Calculated properties

cubic perovskite KTaO$_{3}$ (uniaxial ε_[110] = +1.5%, ε$_{⊥}$ = 0) was studied in HSE06, where its calculated bandgap energy equals 3.42 eV. In the lab, unstrained KTaO3 (Pm-3m) shows a band gap of 3.55 eV (295 K, spectroscopic ellipsometry).

Within HSE06, BaSrSn$_{2}$S$_{4}$ in #10 is found to have a calculated bandgap energy of 1.79 eV.

Within GGA-PBEsol, SiGe$_{7}$ in #115 (P = 8 GPa) is found to have a calculated bandgap energy of 0.21 eV.

Cd3Hg2S4Te in R3m was studied in AM05, where its calculated bandgap energy equals 0.00 eV.

Within GGA-PBEsol, CsF$_{2}$ in #139 is found to have a calculated bandgap energy of 0.00 eV.

Within HSE06, MgZnO$_{2}$ in #160 (under biaxial strain of -1% in the (0001) plane) is found to have a calculated bandgap energy of 3.20 eV. Measurements on Mg0.5Zn0.5O (alloy) find a band gap of 4.5 eV (film).

Within HSE06, CaMgTl$_{2}$BrCl$_{5}$ in #1 (P = 2 GPa) is found to have a calculated bandgap energy of 4.54 eV.

AgCoP in #216 (lattice parameters set to RhCoP values) was studied in HSE06, where its calculated bandgap energy equals 0.00 eV.